At the MACE-MPA-0 (machine-learned potential) level, MgIn2SnO6 [P-6m2] (remark: without LO-TO splitting) shows a maximum zone-center phonon frequency (no LO-TO splitting) of 618 cm-1.
According to DFT-PBE, cubic LaAlO3 (ε_biax = +1% in the (001) plane) (remark: without LO-TO splitting) has a maximum zone-center phonon frequency (no LO-TO splitting) of 667 cm-1.
According to WC, L12 Ni3Pd (remark: without LO-TO splitting) has a maximum zone-center phonon frequency (no LO-TO splitting) of 300 cm-1.
According to DFT (r2SCAN), orthorhombic CaCl2 [Pnnm] (remark: without LO-TO splitting) has a maximum zone-center phonon frequency (no LO-TO splitting) of 250 cm-1.
At the rigid-ion Morse (force field) level, GeSnO4 [Cmmm] (uniaxial [010] strain of +1.5%) (remark: without LO-TO splitting) shows a maximum zone-center phonon frequency (no LO-TO splitting) of 902 cm-1.
According to PET-OMat-S (machine-learned potential), InGa3Sb4 [R3m] (at 2 GPa) (remark: without LO-TO splitting) has a maximum zone-center phonon frequency (no LO-TO splitting) of 218 cm-1.
As measured, Si0.5Ge0.5 (diamond-type random alloy, Fd-3m) has a highest zone-centre phonon of 490 cm⁻¹ (film, 300 K, Raman scattering). According to Tersoff (force field), SiGe [R3m] (remark: without LO-TO splitting) has a maximum zone-center phonon frequency (no LO-TO splitting) of 494 cm-1.
At the MACE-MPA-0 (machine-learned potential) level, AgLi7O4 [R-3m] (remark: without LO-TO splitting) shows a maximum zone-center phonon frequency (no LO-TO splitting) of 796 cm-1.
At the DFT-PBE level, L12 Pt3Sn (at 2.5 GPa) (remark: without LO-TO splitting) shows a maximum zone-center phonon frequency (no LO-TO splitting) of 170 cm-1.
At the MACE-MPA-0 (machine-learned potential) level, IrPdSi2 [Pmn21] (remark: without LO-TO splitting) shows a maximum zone-center phonon frequency (no LO-TO splitting) of 376 cm-1.
According to MACE-MPA-0 (machine-learned potential), SnCdSSe [R3m] (remark: without LO-TO splitting) has a maximum zone-center phonon frequency (no LO-TO splitting) of 183 cm-1.
At the DFT (LDA) level, Zn2SSe [P3m1] (at 3 GPa) (remark: without LO-TO splitting) shows a maximum zone-center phonon frequency (no LO-TO splitting) of 377 cm-1.
At the PET-MAD-S 1.6 (machine-learned potential) level, ScGaAl2N4 [Pm] (remark: without LO-TO splitting) shows a maximum zone-center phonon frequency (no LO-TO splitting) of 774 cm-1.
At the PET-OMat-S (machine-learned potential) level, a 2D form of WMoS2Se2 (+0.75% in-plane biaxial strain) (remark: without LO-TO splitting) shows a maximum zone-center phonon frequency (no LO-TO splitting) of 393 cm-1.
According to DFT-PBE, Sc4InAlN6 [C2/m] (-2% uniaxial strain along [001]) (remark: without LO-TO splitting) has a maximum zone-center phonon frequency (no LO-TO splitting) of 677 cm-1.
According to r2SCAN+rVV10, 1T-SnSe2 [P-3m1] (remark: without LO-TO splitting) has a maximum zone-center phonon frequency (no LO-TO splitting) of 250 cm-1.
At the PET-MAD-S 1.6 (machine-learned potential) level, YAlN2 [R-3m] (remark: without LO-TO splitting) shows a maximum zone-center phonon frequency (no LO-TO splitting) of 672 cm-1.
Measurements on unstrained TiO2 (rutile, P42/mnm) find a highest zone-centre phonon of 24.78 THz (B2g mode, Raman scattering). According to DFT-PBEsol, TiO2 [P6222] (+1.5% shear strain between [1-100] and [11-20]) (remark: without LO-TO splitting) has a maximum zone-center phonon frequency (no LO-TO splitting) of 977 cm-1.
At the MACE-MPA-0+D3(BJ) (machine-learned potential) level, Li2PdH4 [I4/mmm] (remark: without LO-TO splitting) shows a maximum zone-center phonon frequency (no LO-TO splitting) of 1824 cm-1.
According to DFT-PBE, Pt2ZnAg [P4/mmm] (-3% biaxial strain in the (001) plane, other dimensions held) (remark: without LO-TO splitting) has a maximum zone-center phonon frequency (no LO-TO splitting) of 238 cm-1.
At the DFT (LDA) level, Sb2S3 [R-3m] (ε_biax = -0.75% in the (0001) plane) (remark: without LO-TO splitting) shows a maximum zone-center phonon frequency (no LO-TO splitting) of 296 cm-1.
At the PET-OMat-S (machine-learned potential) level, TiTaNb4N6 [P3m1] (remark: without LO-TO splitting) shows a maximum zone-center phonon frequency (no LO-TO splitting) of 555 cm-1.
According to DFT-PBE, Pb2SeTe [R-3m] (remark: without LO-TO splitting) has a maximum zone-center phonon frequency (no LO-TO splitting) of 118 cm-1.
According to PET-OMat-S (machine-learned potential), ZrAl2 [Fd-3m] (remark: without LO-TO splitting) has a maximum zone-center phonon frequency (no LO-TO splitting) of 473 cm-1.